{"formula": "ReSTe", "sg": "P-6m2", "case": "at 6 GPa", "xc": "PBE+D3(BJ)", "remark": "doubtful", "largest local spin magnetic moment μ_spin [μB]": 0.420}
{"formula": "monoclinic manganese(II) bromide", "sg": "C2/m, No. 12", "case": "under 4.5 GPa", "xc": "rev-vdW-DF2", "largest local spin magnetic moment μ_spin [μB]": 4.315, "experimental value": "MnBr2 (trigonal, P-3m1) at ambient pressure: ordered moment = 5 μB (for Mn, 1.35 K)"}
{"formula": "calcite-type vanadium borate", "case": "(0001) plane strained biaxially by +1%", "xc": "SCAN", "largest local spin magnetic moment μ_spin [μB]": 1.903}
{"formula": "tetragonal barium calcium chromium oxide (BaCaCr₂O₆)", "sg": "P4/mmm, No. 123", "case": "(001) plane strained biaxially by -2%", "xc": "PBEsol", "remark": "not the ground state; doubtful", "largest local spin magnetic moment μ_spin [μB]": 1.720, "total energy per atom referenced to zero strain [meV per atom]": 4.752}
{"formula": "cubic magnesium nickel chromium oxide (MgNiCr₄O₈)", "sg": "F-43m, No. 216", "case": "(111) plane strained biaxially by +3.6%", "xc": "rSCAN", "largest local spin magnetic moment μ_spin [μB]": 2.902}
{"formula": "orthorhombic nickel zirconium oxide (NiZr₂O₅)", "sg": "Cmcm, No. 63", "xc": "PBE+U", "largest local spin magnetic moment μ_spin [μB]": 1.800}
{"formula": "rhombohedral nickel bromide", "sg": "R-3m, No. 166", "xc": "LDA", "largest local spin magnetic moment μ_spin [μB]": 1.338, "experimental value": "ordered moment = 2 μB (CdCl2 type, for Ni)"}
{"formula": "tetragonal sodium cobalt iridium oxide (NaCoIrO₄)", "sg": "P4₁22, No. 91", "xc": "r²SCAN", "largest local spin magnetic moment μ_spin [μB]": 2.680}
{"formula": "cubic potassium hexabromorhenate", "case": "(001) plane strained biaxially by +1.2%", "xc": "r²SCAN", "remark": "not the ground state", "largest local spin magnetic moment μ_spin [μB]": 2.518, "total energy per atom referenced to zero strain [meV per atom]": 0.519, "mean biaxial stress (tension positive) [GPa]": 0.237}
{"formula": "cobalt chloride", "case": "two-dimensional crystal, in-plane strain: +3.6%, biaxial", "xc": "PBE", "largest local spin magnetic moment μ_spin [μB]": 2.528, "total energy per atom referenced to zero strain [meV per atom]": 14.00, "avg. in-plane σ_2D (tension > 0) [N/m]": 1.609}
{"formula": "cubic perovskite potassium cobalt fluoride", "xc": "r²SCAN", "largest local spin magnetic moment μ_spin [μB]": 2.693, "experimental value": "ordered moment = 3.33 μB (powder, for Co, neutron diffraction)"}
{"formula": "monoclinic sodium silver copper fluoride (NaAgCuF₄)", "sg": "Pc, No. 7", "xc": "MS2", "largest local spin magnetic moment μ_spin [μB]": 0.767}
{"formula": "Sr2RuSnO6", "sg": "I4/m", "case": "at 2.5 GPa", "xc": "r²SCAN", "largest local spin magnetic moment μ_spin [μB]": 1.143}
{"formula": "Li3CrNi4O8", "sg": "C2/m", "xc": "r²SCAN", "largest local spin magnetic moment μ_spin [μB]": 2.410}
{"formula": "ScSb2CoO6", "sg": "C2/c", "xc": "r²SCAN", "largest local spin magnetic moment μ_spin [μB]": 3.010}
{"formula": "orthorhombic molybdenum manganese oxide (MoMnO₄)", "sg": "Cmmm, No. 65", "xc": "rVV10", "largest local spin magnetic moment μ_spin [μB]": 3.340}
{"formula": "IrCo2Al", "sg": "P4/mmm", "xc": "PBEsol", "remark": "doubtful", "largest local spin magnetic moment μ_spin [μB]": 0.340}
{"formula": "rhombohedral magnesium manganese oxide (MgMnO₂)", "sg": "R3m, No. 160", "xc": "PBE", "largest local spin magnetic moment μ_spin [μB]": 4.397}
{"formula": "CeVO4", "sg": "I41/amd", "case": "-0.8% biaxial strain in the (100) plane", "xc": "PBE", "largest local spin magnetic moment μ_spin [μB]": 0.758, "total energy per atom referenced to zero strain [meV per atom]": 1.870, "mean biaxial stress (tension positive) [GPa]": -2.293}
{"formula": "GdPt3In5Ga", "sg": "Pmmn", "xc": "PBE+U", "largest local spin magnetic moment μ_spin [μB]": 6.940}
{"formula": "cubic TiVF₆Cl₂", "sg": "Fm-3m, No. 225", "xc": "PBE", "largest local spin magnetic moment μ_spin [μB]": 2.064}
{"formula": "rhombohedral ordered MnS₀.₈Se₀.₂", "sg": "R3m, No. 160", "case": "in the unit cell of Cd₅S₄Se", "xc": "LAK", "largest local spin magnetic moment μ_spin [μB]": 4.534}
{"formula": "monoclinic lithium iron cobalt oxide (Li₂FeCoO₄)", "sg": "C2/m, No. 12", "xc": "HSE06", "largest local spin magnetic moment μ_spin [μB]": 4.024}
{"formula": "trigonal mercury manganese telluride (HgMnTe₂)", "sg": "P-3m1, No. 164", "xc": "HSEsol", "largest local spin magnetic moment μ_spin [μB]": 3.734}